First-principles data

Experiment gives unstrained MnS (F-43m) a volume of 21.95 Å³/atom (diffraction).
Q: What does DFT-PBE give for MnS (space group Cmc2₁) (uniaxial strain ∥ [100]: -1.5%)?
A: The cell volume per atom is 20.6 Å^3/atom.

Task: estimate the optB88-vdW result for Nb2CS (space group Pmc21) (at 4.5 GPa).
Answer: cell volume per atom 14.9 Å^3/atom

Task: estimate the DFT-PBE result for NbTi₃O₈ (space group C2/m) (uniaxial strain ∥ [100]: +1.2%).
Answer: cell volume per atom 11.1 Å^3/atom

Task: estimate the PET-OMat-S+D3(BJ) (machine-learned potential) result for WMoS₃Se (space group Cm) ((100) in-plane biaxial strain of +1.5%).
Answer: cell volume per atom 18.5 Å^3/atom

When ZrSiO4 (I41/amd) is measured, the volume is 10.91 Å³/atom (diffraction).
Task: estimate the MACE-MPA-0 (machine-learned potential) result for ZrSiO₄ (space group P2₁/c).
Answer: cell volume per atom 10.4 Å^3/atom

Q: What does PET-OMAD-S (machine-learned potential) give for Sr₃Hf₂SnO₉ (space group P3̄m1) ((0001) in-plane biaxial strain of -0.8%)?
A: The cell volume per atom is 13.5 Å^3/atom.

Q: What does PET-OMAD-S (machine-learned potential) give for Au₆SnGe (space group Pmm2)?
A: The cell volume per atom is 17.8 Å^3/atom.

Experimentally, unstrained BN (P63/mmc) has a volume of 9.04 Å³/atom (diffraction).
Task: estimate the DFT (LDA) result for h-BN ((0001) in-plane biaxial strain of -1.5%).
Answer: cell volume per atom 8.5 Å^3/atom

Q: What does DFT-PBE give for NiCu8Pt3 (space group I-4m2)?
A: The cell volume per atom is 13.1 Å^3/atom.

Q: What does DFT-PBEsol give for Ta₅P₆ (space group P6₃/mcm)?
A: The cell volume per atom is 16.3 Å^3/atom.

Task: estimate the PET-OMat-S (machine-learned potential) result for KTlTeI₆ (space group P4₂/mmc) (at 3 GPa).
Answer: cell volume per atom 37.9 Å^3/atom

When unstrained KCaCO3F (P-6m2) is measured, the volume is 14.34 Å³/atom (295 K, diffraction).
Q: What does DFT (r2SCAN) give for KCaCO₃F (space group P6̄m2) ((0001) in-plane biaxial strain of -1%)?
A: The cell volume per atom is 14.1 Å^3/atom.

Task: estimate the optB88-vdW result for SnSi₃O₈ (space group C2).
Answer: cell volume per atom 13.6 Å^3/atom

Experiment gives unstrained SiO2 (P3221) a volume of 12.57 Å³/atom (diffraction).
Task: estimate the BKS (force field) result for alpha-quartz SiO2 (space group P3221) (-3.6% uniaxial strain along [0001]).
Answer: cell volume per atom 12.5 Å^3/atom

Task: estimate the MACE-MPA-0 (machine-learned potential) result for AuAgIn (space group P6₃/mmc).
Answer: cell volume per atom 19.7 Å^3/atom

As measured, CuGa2 (P4/mmm) has a volume of 15.59 Å³/atom (diffraction).
Task: estimate the DFT-PBE result for theta-CuGa₂.
Answer: cell volume per atom 16.1 Å^3/atom

Q: What does DFT-PBEsol give for GaNbC₂ (space group P6₃mc)?
A: The cell volume per atom is 13.5 Å^3/atom.

Task: estimate the GFN1-xTB (tight binding) result for SnGe (space group R3̄m) ((0001) in-plane biaxial strain of +1.5%).
Answer: cell volume per atom 28.9 Å^3/atom

Q: What does PBE+D3(BJ) give for MoReS₄ (space group P3̄m1)?
A: The cell volume per atom is 17.0 Å^3/atom.

As measured, unstrained Mg (P63/mmc) has a volume of 23.79 Å³/atom (diffraction).
Q: What does PBE+D3(BJ) give for hcp Mg (space group P6₃/mmc) ((101̄0) in-plane biaxial strain of +1.5%)?
A: The cell volume per atom is 22.0 Å^3/atom.

In experiments on MgCu2 (Fd-3m) at ambient pressure, the volume is 14.42 Å³/atom (diffraction).
Task: estimate the SevenNet-l3i5 (machine-learned potential) result for C15 MgCu₂ (at 5 GPa).
Answer: cell volume per atom 13.8 Å^3/atom

Task: estimate the revPBE result for LiAuO (space group Cmme).
Answer: cell volume per atom 15.6 Å^3/atom

Q: What does DFT-PBEsol give for NbSi₄C₃Ge₂ (space group P3m1) (at 12 GPa)?
A: The cell volume per atom is 12.7 Å^3/atom.

Task: estimate the PBE+D3(BJ) result for SiSSe (space group P3m1).
Answer: cell volume per atom 19.3 Å^3/atom